1. tetragonal PbSnNa2I6 (space group P4/mmm): DFT-PBE hole eff. mass (directional harmonic avg.) 0.058 mₑ
2. orthorhombic WMoO5 (space group Cmmm): DFT-PBEsol D(E) averaged from about 0.4 eV below to about 0.4 eV above EF 0.358 states/eV per atom, energy relative to the ordered I4mm structure -2.492 meV per atom
3. trigonal Ge2Sb2O5 (space group P-3m1): LAK D(E) averaged from about 0.2 eV below to about 0.2 eV above EF 0.073 states/eV per atom
4. orthorhombic NbScO4 (space group Cmmm): PET-OMat-S (machine-learned potential) volume per atom 12 A^3/atom
5. monoclinic ordered Mg0.5Zn0.5O (space group C2/m): DFT-PBE volume per atom 10 A^3/atom
6. orthorhombic AlCuNb2 (space group Pmmm), +1% biaxial strain in the (001) plane, other dimensions held: BLYP D(E) averaged from about 0.2 eV below to about 0.2 eV above EF 0.718 states/eV per atom
7. trigonal MoW2HfN4 (space group P-3m1): DFT-PBEsol D(E) averaged from about 0.2 eV below to about 0.2 eV above EF 0.345 states/eV per atom
8. orthorhombic WTa2Ge6 (space group C222): PET-MAD-S 1.6 (machine-learned potential) (remark: without LO-TO splitting) highest phonon wavenumber at q = 0 (without LO–TO splitting) 249 cm-1
9. Co3Pd (space group Imm2), -1.2% biaxial strain in the (010) plane: DFT-PBEsol net magnetic moment μ 1.4 μB per atom
10. HgTe (space group F-43m): r²SCAN+rVV10 modulus of rigidity (Hill average) 13.36 GPa, Hill Young's modulus EH 36.28 GPa, C11 52.37 GPa, C12 37.80 GPa, C44 20.03 GPa, Hill-averaged Poisson ratio 0.358 [measured: shear modulus 14.6 GPa (290 K, Hill average from single-crystal stiffnesses), Young's modulus 39.4 GPa (290 K, Hill average from single-crystal stiffnesses), C11 53.86 GPa (single crystal, 290 K, ultrasonic), C12 36.6 GPa (cubic), C44 21.16 GPa (single crystal, 290 K, ultrasonic), Poisson's ratio 0.344 (isotropic average of measured elastic constants)]
11. La2MnFeO6 (space group R-3): PET-OMat-S (machine-learned potential) (remark: not the ground state) volume per atom 12 A^3/atom
12. monoclinic Al3In3Ag2Co2 (space group Pm): PET-OMat-S (machine-learned potential) bulk elastic modulus 85 GPa
13. cubic ordered SnS0.5Se0.5 (space group Fd-3m): PET-OMat-S (machine-learned potential) energy relative to the ordered R-3m structure 0.000 meV per atom
14. tetragonal RuFe (space group P4/mmm), -0.5% uniaxial strain along [100]: DFT-PBEsol (remark: doubtful; without LO-TO splitting) highest phonon wavenumber at q = 0 (without LO–TO splitting) 167 cm-1
15. rhombohedral AlGaO3 (space group R-3), at 1.5 GPa: HSE06@PBE calculated band-gap energy 5.9 eV [measured: AlGaO3 (alloy, R-3c): band gap 6.45 eV (film, XPS energy-loss onset)]
16. orthorhombic AlRhCo (space group Pmmm): SevenNet-0 (machine-learned potential) modulus of rigidity (Hill average) 34.47 GPa, Hill Young's modulus EH 95.36 GPa, Hill-averaged Poisson ratio 0.383, vL (polycrystal) 5.298 km s⁻¹, shear sound speed (polycrystalline) 2.307 km s⁻¹, Debye temperature derived from elastic moduli 307.0 K